DD-PBE0 gives rhombohedral Mg3N2 in R-3c (uniaxially strained by -0.5% along [0001]) a calculated electronic band gap of 2.4 eV. When unstrained Mg3N2 (Ia-3) is measured, the band gap is 2.8 eV.

DFT (PBEsol) gives rhombohedral ordered Sn0.4Ge0.3Si0.3 in R3m a calculated electronic band gap of 0.0 eV.

HLE17 gives orthorhombic Hf2VIrO8 in Cmm2 (lattice fixed to that of Hf2NbIrO8) a calculated electronic band gap of 0.3 eV.

r2SCAN meta-GGA predicts that orthorhombic HgCdSeTe in I212121 (remark: doubtful: the gap is so narrow that the bands may be crossed or inverted) has a calculated electronic band gap of 0.1 eV.

DFT-LDA gives Ag2Al2TeSe3 in C2 a calculated electronic band gap of 1.0 eV.

HSE06 hybrid DFT predicts that tetragonal MgZn2S3 in I-4m2 has a calculated electronic band gap of 3.7 eV.

HSE06+D3(BJ) predicts that W2S3Te in P1 has a calculated electronic band gap of 1.1 eV.

GW (G₀W₀@r²SCAN) predicts that CsCl-type SrTe in Pm-3m has a calculated electronic band gap of 1.6 eV. Experimentally, SrTe (Fm-3m) has a smallest direct gap of 3.6 eV (optical spectroscopy).